Computed values

Compound; Space group; Case; Theory; Remark; Result; measured
Al1 B1 Bi1 Pd6; P-6; -; SevenNet-l3i5 (machine-learned potential); -; V/N 15.3 Å^3/atom; -
Ag1 In1; P3m1; +0.8% uniaxial strain parallel to [0001]; LDA; -; average Fermi velocity 9.139 10⁵ m/s; -
Co2 In1 Sb1; Fm-3m; under 4 GPa; PBE; -; "DOS within ~0.2 eV of E_F 0.878 states/eV per atom; average Fermi velocity 2.276 10⁵ m/s; spin polarisation near the Fermi level -63.12 %; highest spin magnetic moment among all atomic sites 0.739 μB"; -
Ba2ZrSnO6; Fm-3m; -; PBE0@PBE; -; calculated minimum direct energy gap 6.747 eV; BaZr0.5Sn0.5O3 (alloy, Pm-3m): band gap = 4.2 eV (UV-vis diffuse reflectance at room temperature)
Cd1 Cu2 S2 Sn1 Te2; Fmm2; (001)-plane biaxial strain: +3%; HSE06+D3(BJ)-ATM; -; calculated minimum direct energy gap 0.528 eV; -
Mo2SSe3; -; sheet; optB86b-vdW; -; electron effective mass m* 0.51 m0; -
Hf1 N5 Ti2 Zr2; I4/mmm; (110)-plane biaxial strain: +1.2%; PBE; -; strain component in the direction normal to (110) -0.485 %; -
cubic K₂MnF₆; -; -; PBEsol; doubtful; hole effective mass (harmonic mean over directions) 7.035 m0; -
S2 Sn1; Fd-3m; -; r2SCAN; -; "lattice parameter along the a axis 10.44 Å; crystallographic density D_x 4.274 g/cm³; mean distance to the closest neighbouring atom 2.578 Å; shortest S–neighbor distance in the first coordination shell 2.578 Å; maximum first-shell bond length around sulfur 2.578 Å"; S2 Sn1 (P-3m1): density = 4.47 g/cm³
Ti4S3Se5; P3m1; -; rev-vdW-DF2; -; formation energy from the elements -1.28 eV/atom; -
TiGeO4; P-4m2; at 4 GPa; SevenNet-0 (machine-learned potential); -; V/N 10.0 Å^3/atom; -
Pb2 Se3 Sn2 Te3; Cm; -; vdW-DF-cx; doubtful: it includes the strain energy of another functional's geometry; formation energy from the elements -0.24 eV/atom; -
Cs2 La1 O8 Ta2; P4/mmm; +0.8% uniaxial strain parallel to [100]; PBE; doubtful: the average over energy may be far from the value at the Fermi level itself, and can even change the other way; DOS within ~0.4 eV of E_F 0.380 states/eV per atom; -
antifluorite Mg₂Ge; -; -; vdW-DF2; -; calculated minimum direct energy gap 0.784 eV; smallest direct gap = 1.64 eV (antifluorite, E0 transition at k = 0, tentative assignment, electroreflectance)
Ga1 In3 Se4; -; atomically thin sheet, uniaxial ΔL/L_0 = +2.4% along the in-plane direction orthogonal to a shortest lattice vector; PBE; -; electron effective mass m* 0.17 m0; -
Ge1 O4 Si1; P2/c; under biaxial strain of +2% in the (001) plane, other dimensions fixed; r2SCAN; -; calculated band gap E_g 3.10 eV; -
Cr1 Fe1 O4; -; atomically thin sheet; PBE; -; work function φ 7.02 eV; -
La1 Nb1 O6 Pb2; P4/mmm; -; r2SCAN; -; calculated band gap E_g 0.00 eV; -
Mo3 Se2 Te6 W1; Cm; -0.5% uniaxial strain parallel to [010]; rev-vdW-DF2; -; "lattice parameter along the a axis 28.44 Å; b-axis length 3.460 Å; cell parameter along the c axis 6.021 Å; crystallographic density D_x 7.977 g/cm³; mean distance to the closest neighbouring atom 2.639 Å; shortest W–neighbor distance in the first coordination shell 2.544 Å"; -
wurtzite SiGe; -; (10-10)-plane biaxial strain: +0.8%; PBE; -; "E_strained − E_unstrained 1.548 meV/atom; avg. in-plane stress (+ = tension) 1.387 GPa"; -
wurtzite AlN; -; (0001)-plane biaxial strain: -0.75%; r²SCAN+D3(BJ); without LO-TO splitting; top zone-centre optical mode 753 1/cm; AlN (F-43m): highest zone-centre phonon = 646 cm⁻¹ (film, infrared spectroscopic ellipsometry)
O10 Ta3 V1; Pm; (001)-plane biaxial strain: +2%; PBE; doubtful; electron effective mass m* 3.94 m0; -
Ag1 Au7; Pmmm; +0.75% uniaxial strain parallel to [001]; PBE; -; V/N 17.9 Å^3/atom; -
Ge6 Mn3 Nb3 Y1; P6mm; -; AM05; doubtful: it includes the strain energy of another functional's geometry; formation energy from the elements -0.37 eV/atom; -
MgTl2N2; R-3m; -; PBE; doubtful; DOS within ~0.2 eV of E_F 0.033 states/eV per atom; -
Si1 Te1 Zr1; P4/nmm; (100)-plane biaxial strain: +1%; PBE+D3(BJ); -; calculated band gap E_g 0.00 eV; -
Na2Zn2CSe; P4mm; -; PET-OMat-S (machine-learned potential); -; "shear modulus (VRH average) 13.15 GPa; modulus of elasticity (Hill average) 35.76 GPa; elastic stiffness c11 90.60 GPa; elastic stiffness c12 46.86 GPa; elastic stiffness c13 12.31 GPa; elastic stiffness c33 71.02 GPa"; -
Ge3 N8 Si3; R3; -; PET-MAD-S 1.6 (machine-learned potential); without LO-TO splitting; top zone-centre optical mode 918 1/cm; -
B4 Co1 Fe3; Imm2; -0.5% uniaxial strain parallel to [100]; PBE; -; "maximum first-shell bond length around boron 1.803 Å; avg. transverse strain ε_T 0.148 %"; -
N2 O1 Ti2; I4/mmm; -; SevenNet-l3i5 (machine-learned potential); -; lowest optical-branch frequency at the BZ center (negative for an imaginary mode) 173.3 1/cm; -
BeZr2Co5C2; P4/mbm; -; PBE; -; highest spin magnetic moment among all atomic sites 0.000 μB; -
Lu2 N4 O3 Si3; P-42₁m; -; MACE-MPA-0 (machine-learned potential); without LO-TO splitting; top zone-centre optical mode 1085 1/cm; -